| formula | symmetry | case | theory | volume [Å3/atom] | measured |
|---|---|---|---|---|---|
| SmNi10Si2 | P4/nmm | - | PBE | 12 | - |
| F5 O1 Sn1 V1 | C2/m | - | PBE+U | 14 | - |
| Mn6 N2 Pt1 Ru1 | P4/mmm | biaxial ε∥ = -1.5%, (001) plane | MACE-MPA-0 (machine-learned potential) | 11 | - |
| fcc Ag | - | - | PBE | 18 | volume = 16.87 Å³/atom (diffraction) |